Calculated properties

Crystal & Symmetry & Method & Volume [Å³/atom] & experiment \\
\hline
Sr12Ta7ReO32 & P1 & HSE06 & 15.3 & - \\
LaNb$_3$O$_9$ & Pnma & r2SCAN & 14.0 & - \\
Ga$_2$AlSe$_3$ & P$\bar{3}$c1 & r2SCAN & 25.9 & - \\
In$_2$Zr$_6$N$_3$S$_6$ & R$\bar{3}$ & r2SCAN & 20.1 & - \\
HfSiS & P4/nmm & r2SCAN & 16.6 & volume = 16.52 Å³/atom (diffraction) \\
NH4Mo3S6·NH3 & P-1 & r2SCAN+rVV10 & 13.6 & - \\
WSi$_2$N$_4$ & R3m & r2SCAN+rVV10 & 10.3 & - \\
K$_7$Na$_8$MoC$_{16}$ & Pm & r2SCAN & 19.2 & - \\
Zr4Ta4N11 & P-1 & r2SCAN & 13.8 & - \\
MnP$_2$O$_7$ & P2$_1$ & r2SCAN+U & 11.9 & - \\
NbOsBe2 & Fm-3m & r2SCAN & 11.9 & - \\
sodium metaphosphate & C2/c & r2SCAN & 13.1 & NaPO3 (P21/c): volume = 13.00 Å³/atom (diffraction) \\